Ni2In-type Rb2S in P63/mmc; PET-OMAD-S (machine-learned potential); energy relative to the Fm-3m phase: 63.52 meV/atom
HfN3TiV in P3m1, -0.8% equibiaxial strain in (11-20); SevenNet-l3i5 (machine-learned potential); strain energy Es: 1.279 meV/atom; mean in-plane stress σ∥ (positive = tensile): -2.667 GPa
B4N3P in Imm2; PBE+D3(BJ) (remark: doubtful); harmonic average of the effective mass of holes over crystal directions: 0.447 m0
hexagonal close-packed palladium, -2% equibiaxial strain in (10-10); r2SCAN meta-GGA; density of states within about 0.2 eV of the Fermi energy: 2.183 states/eV per atom; strain energy Es: 6.475 meV/atom; mean in-plane stress σ∥ (positive = tensile): -3.492 GPa
PtNi3Si4 in Pm, on the lattice of PtNi3Ge4; AM05; density of states within about 0.2 eV of the Fermi energy: 0.310 states/eV per atom
yttrium tantalate in P-4m2; DFT (PBE); calculated direct band gap: 2.879 eV; vs expt.: YTaO4 (C2/c): optical gap = 5.0 eV (single crystal, absorption edge from Tauc plots of polarized transmittance)
aluminum antimonate in P3_221; HSE06@PBE; calculated bandgap: 4.51 eV
TaW in Cmmm, -3.6% biaxial strain in the (100) plane, other dimensions held; CHGNet 0.3.0 (machine-learned potential); strain energy Es: 86.88 meV/atom; mean in-plane stress σ∥ (positive = tensile): -26.67 GPa
diamond cubic Si in Fd-3m; PET-OMat-S (machine-learned potential); energy relative to the β-Sn phase: -308.3 meV/atom
AlB3Sb4 in P-43m; DFT-LDA; mean atomic volume: 20.1 A^3/atom
ordered Mg0.5Cd0.5S0.5Se0.5 in P3m1, -2.4% equibiaxial strain in (10-10); DFT (PBE) (remark: without LO-TO splitting); maximum zone-center phonon frequency (no LO-TO splitting): 304 1/cm
As4BGaIn2 in I-4, (100) in-plane biaxial strain of +2%, no out-of-plane cell relaxation; AM05; calculated bandgap: 0.29 eV
NbRhCoAg in Pmmm, +1% biaxial strain in the (001) plane; DFT (PBEsol); mean atomic volume: 14.2 A^3/atom
Ba2O6RuTa in P4/mmm; revPBE (remark: doubtful: it includes the strain energy of another functional's geometry); heat of formation: -2.26 eV atom⁻¹
Hg6SSe2Te3 in P3m1; rev-vdW-DF2; heat of formation: -0.10 eV atom⁻¹
NaCl-type cupric oxide, at p = 8 GPa; r2SCAN meta-GGA; DOS(EF): 0.689 states/eV per atom; mean carrier speed at the Fermi energy: 4.859 10⁵ m/s
ordered Sn0.5Ge0.5S0.25Se0.75 in Pm, +0.8% equibiaxial strain in (001); PBE0 (remark: doubtful: the k-points may have missed a band edge, or a crossing of bands); calculated bandgap: 1.67 eV
cubic Laves phase Pd2Sr; r2SCAN meta-GGA; mean atomic volume: 20.3 A^3/atom; vs expt.: volume = 19.97 Å³/atom (diffraction)
CaMg3O8 in R-3; HSE06@PBE; calculated bandgap: 5.66 eV
BO4Sb in P6_422; PBEsol+D3; heat of formation: -1.39 eV atom⁻¹
Hf3Zr2S3Se7 in P3m1, +1.5% biaxial strain in the (0001) plane; r2SCAN+D3(BJ); (0001) out-of-plane strain: -0.700 %
Bi2FeAlO6 in I4/m; DFT-LDA; net magnetization: 0.10 μB/atom
NbO6RuSr2 in P4/mmm; DFT (PBEsol); cell length a: 5.589 angstrom; c lattice constant: 3.966 angstrom; density ρ: 6.236 g cm⁻³; ⟨dNN⟩: 2.129 angstrom
covellite copper(II) sulfide; DFT (PBEsol); mean atomic volume: 16.5 A^3/atom; vs expt.: volume = 17.04 Å³/atom (diffraction)
ordered Mg0.6Zn0.4O in R-3m; DFT (PBEsol); effective mass of electrons: 0.31 m0
Rb2Ni3S4 in Fmmm; DFT (PBEsol); mean atomic volume: 21.6 A^3/atom
ordered Sn0.25Si0.25Ge0.5 in P3m1, +1% equibiaxial strain in (0001); PET-OMAD-S (machine-learned potential); mean atomic volume: 25.1 A^3/atom
SiGe in R3m; DFT (PBEsol); calculated direct band gap: 0.714 eV
rutile tin dioxide in P4_2/mnm; r2SCAN meta-GGA; bulk modulus B0: 207 GPa; vs expt.: bulk modulus = 203 GPa (polycrystal, 293 K, adiabatic)
HfO4Sn in Pm; SevenNet-l3i5 (machine-learned potential) (remark: doubtful: it relaxed to a cell whose proportions differ from the given one's by over 8%); mean atomic volume: 12.0 A^3/atom
AsBiSe4 in I4_1/a; SevenNet-l3i5 (machine-learned potential) (remark: without LO-TO splitting); maximum zone-center phonon frequency (no LO-TO splitting): 205 1/cm
ZrHfO4 in P4/mmm, at 10 GPa; DFT (PBEsol); lowest optical-branch frequency at the BZ center (negative for an imaginary mode): -186.1 1/cm